{"formula": "YPdAsP", "sg": "P4/nmm", "xc": "PBEsol", "elastic modulus C33 [GPa]": 161.9, "elastic modulus C44 [GPa]": 43.43, "highest Γ-point phonon frequency of the simulation cell [cm-1]": 261.7, "Poisson's ratio from the Hill-averaged bulk and shear moduli": 0.315, "longitudinal wave velocity of the polycrystalline aggregate [km/s]": 4.819, "transverse sound velocity v_t of the polycrystalline aggregate [km/s]": 2.505}
{"formula": "tetragonal AuPtTaMg", "sg": "P4mm", "case": "1 + 1 superlattice", "xc": "OFR2", "heat of formation [eV/atom]": -0.50}
{"formula": "orthorhombic PtNiNb2Ge2", "sg": "Pmc2_1", "case": "1 + 1 superlattice", "xc": "r2SCAN", "volumetric mass density [g/cm3]": 10.73, "avg. NN distance r_NN [angstrom]": 2.479, "lattice parameter a [angstrom]": 3.801, "cell parameter along the b axis [angstrom]": 7.394, "c [angstrom]": 6.441, "average nearest-neighbor distance around Ni (CN = 4) [angstrom]": 2.382}
{"formula": "tetragonal Cu2MoTaTi2", "sg": "P4mm", "case": "1 + 1 superlattice", "xc": "rev-vdW-DF2", "remark": "doubtful: it includes the strain energy of another functional's geometry", "heat of formation [eV/atom]": -0.15}
{"formula": "tetragonal VZn2S4", "sg": "I-4", "xc": "SevenNet-l3i5 (machine-learned potential)", "elastic modulus C44 [GPa]": 25.69, "highest Γ-point phonon frequency of the simulation cell [cm-1]": 365.1, "Poisson's ratio from the Hill-averaged bulk and shear moduli": 0.275, "longitudinal wave velocity of the polycrystalline aggregate [km/s]": 4.367, "transverse sound velocity v_t of the polycrystalline aggregate [km/s]": 2.434, "Θ_D (elastic) [K]": 290.2}
{"formula": "orthorhombic Ti3Te", "sg": "Cmcm", "xc": "r2SCAN+SOC", "calculated band gap E_g [eV]": 0.00}
{"formula": "orthorhombic GaAlZnV", "sg": "Pmm2", "case": "4 + 4 superlattice", "xc": "MS-PBEl", "electronic density of states near the Fermi level (within about 0.4 eV) [states/eV per atom]": 0.539}
{"formula": "orthorhombic RhIrW2", "sg": "Pmma", "case": "1 + 1 superlattice", "xc": "r2SCAN", "average nearest-neighbor distance around Rh (CN = 12) [angstrom]": 2.761}
{"formula": "Co2AsTe2", "case": "sheet, two layers, turned 180°, Te over Te", "xc": "PBEsol+DMFT", "maximum PM-phase persistent d-shell moment [μ_B]": 0.094, "largest instantaneous d-shell magnetic moment [μ_B]": 1.347, "mass enhancement m*/m": 1.263}
{"formula": "tetragonal KLuF4", "sg": "P4/mmm", "xc": "HSE06+BSE", "reflectance R at λ = 589 nm [%]": 5.201, "n(589 nm)": 1.591}
{"formula": "hexagonal chromium monocarbide", "sg": "P6_3/mmc", "xc": "PBEsol", "reflectance R at λ = 589 nm [%]": 54.20, "n(589 nm)": 3.456, "n(193 nm)": 2.151, "imaginary part of the refractive index at 193 nm": 2.757}
{"formula": "CsCl-type rhodium aluminide", "xc": "r2SCAN", "heat of formation [eV/atom]": -1.18, "experiment": "formation enthalpy = -212.7 kJ/mol, or -1.102 eV/atom (powder, direct synthesis calorimetry)"}
{"formula": "tetragonal GeSi3", "sg": "I-42d", "xc": "GFN1-xTB (tight binding)", "atomic volume [Å^3/atom]": 22.6}
{"formula": "DyCuOSe", "sg": "P4/nmm", "xc": "HSE06", "remark": "doubtful", "calculated band gap E_g [eV]": 2.47}
{"formula": "tetragonal GaAlFe6", "sg": "P4/mmm", "case": "1 + 1 superlattice", "xc": "PET-OMat-S (machine-learned potential)", "atomic volume [Å^3/atom]": 11.8}
{"formula": "tetragonal Sn2CuAuLa", "sg": "P4/nmm", "xc": "r2SCAN", "remark": "doubtful", "electronic density of states near the Fermi level (within about 0.4 eV) [states/eV per atom]": 0.338}